Simulation summary

| Crystal | Symmetry | Case | Method | Remark | Result | experiment |
|---|---|---|---|---|---|---|
| ordered KPbAs0.5Sb0.5 | P3m1, No. 156 | (11-20) surface, t_film = 8.8 Å | HSE06 hybrid DFT | - | calculated smallest direct gap 0.877 eV | - |
| Tl2TiO3 | Pnma | - | r2SCAN meta-GGA | doubtful: the cells may differ in a second way, such as a distortion that only some of them made, so their differences needn't come from the stated change | calculated smallest direct gap 1.722 eV | - |
| Ga3Al2NP4 | - | thin film exposing the (010) face, ca. 8 Å thick, in the ordered crystal's own setting, outermost P sites occupied by As | HSE06 hybrid DFT | - | calculated smallest direct gap 2.292 eV | - |
| Hf2SnSSe5 | Cm, No. 8 | - | HISS | - | calculated smallest direct gap 1.636 eV; hole conductivity effective mass (directional harmonic mean) 0.324 mₑ | - |
| BaSrW2O8 | I-4m2 | (100) surface, 3.9 Å film | HISS+SOC | - | calculated smallest direct gap 6.983 eV | - |
| ordered BiOCl0.5Br0.5 | P4mm, No. 99 | isolated sheet, 2-layer slab | WC | - | calculated smallest direct gap 2.790 eV | - |
| delafossite ScCuO2 | R-3m, No. 166 | (11-20) surface, t_film = 8.0 Å | HISS | - | calculated smallest direct gap 4.081 eV | bulk ScCuO2 (3-layer polytype, R-3m): optical gap = 3.88 eV (powder, UV-vis absorption spectra) |
| GaAl2PSb2 | Imm2, No. 44 | - | N12-SX | - | calculated smallest direct gap 1.433 eV | - |
| HgGeSb2 | I-42d | (110) surface, 4.5 Å film | HSE06 hybrid DFT | - | calculated smallest direct gap 0.866 eV | - |
| barium tungsten oxide (BaWO4) | P2_1/m, No. 11 | (001) surface, t_film = 21.8 Å | HSE06 hybrid DFT | - | calculated smallest direct gap 3.904 eV | - |
| monoclinic aluminum orthoniobate | C2/m, No. 12 | (110) surface, t_film = 10.7 Å | DFT (PBEsol) | - | calculated smallest direct gap 3.492 eV | - |
| AuCoS2 | P6_3/mmc, No. 194 | - | WC | - | calculated smallest direct gap 0.668 eV | - |
| BaAgAsTe3 | P2_1/m, No. 11 | - | DFT (PBEsol) | - | calculated smallest direct gap 0.350 eV | - |
| SrCa5O6 | C2/m, No. 12 | (010) surface, t_film = 10.3 Å | r²SCAN+D3(BJ)-ATM | - | calculated smallest direct gap 2.698 eV | - |
| ZrBrCl | R3m, No. 160 | isolated sheet, 3-layer slab | r2SCAN meta-GGA | - | calculated smallest direct gap 1.065 eV | - |
| thallium monochloride (TlCl) | Fm-3m, No. 225 | (001) surface, t_film = 12.7 Å | sX-LDA | - | calculated smallest direct gap 3.402 eV | bulk TlCl (Pm-3m): smallest direct gap = 3.42 eV |